Computed values

crystal  symmetry  system  functional  remark  highest Γ-point phonon frequency [cm⁻¹]  expt.
rock-salt ZrN  Fm-3m  +2.4% biaxial strain in the (001) plane, other dimensions held  PET-OMAD-S (machine-learned potential)  without LO-TO splitting  491  -
beta-tin Si  I41/amd  -2.4% uniaxial strain along [110]  DFT (PBEsol)  without LO-TO splitting  362  unstrained Si (Fd-3m): highest zone-centre phonon = 520 cm⁻¹ (Raman scattering)
HfMoN3Ti  Imm2  -  PET-OMat-S (machine-learned potential)  without LO-TO splitting  619  -
magnesium silicide (Mg2Si)  Fm-3m  -  DFT (PBEsol)  without LO-TO splitting  281  highest zone-centre phonon = 266.9 cm⁻¹ (300 K, infrared-active TO mode)